Task: estimate the r2SCAN meta-GGA result for the (100) surface of MgSiN2 in Pna21.
Answer: valence band maximum below the vacuum level 5.0 eV

Task: estimate the r2SCAN meta-GGA result for the (112) Fe<sub>8</sub>NiRh<sub>3</sub> surface in No. 123.
Answer: surface energy per unit area 2.4 J/m^2

Task: estimate the r2SCAN meta-GGA result for MgNiP in No. 216.
Answer: bulk modulus 117 GPa

When HfAl (Cmcm) is measured, the formation enthalpy is -79.79 kJ/mol (direct synthesis calorimetry).
Task: estimate the r2SCAN meta-GGA result for CrB-type HfAl.
Answer: E<sub>f</sub> -0.5 eV atom⁻¹

Q: What does r²SCAN+rVV10 give for Li4ZnP2 in Cc?
A: The net magnetization is 0.0 μB/atom.

Task: estimate the r²SCAN, from the optical spectrum result for Rh<sub>2</sub>Ir in No. 194.
Answer: Drude plasma frequency 8.17 eV

Q: What does r²SCAN+rVV10 give for the (100) ordered ZnSnSb<sub>1.5</sub>As<sub>0.5</sub> surface in No. 5?
A: The surface energy per unit area is 0.7 J/m^2.

Q: What does r2SCAN meta-GGA give for NiAs-type vanadium monotelluride in No. 194 (temperature: 300) (remark: without scattering by spins)?
A: The highest principal lattice thermal conductivity (LTC) at 300 K from an r2SCAN phonon BTE calculation is 11.59 W/(m·K), the isotropic average of the lattice thermal conductivity tensor at 300 K without isotopic disorder (phonon Boltzmann equation, r2SCAN meta-GGA) is 11.78 W/(m·K), the κ<sub>L</sub> along a at 300 K (BTE, r2SCAN) is 10.96 W/(m·K), the lattice thermal conductivity along the b axis at 300 K (BTE, r2SCAN) is 10.96 W/(m·K) and the κ<sub>L</sub> along c at 300 K (r2SCAN-BTE) is 11.59 W/(m·K).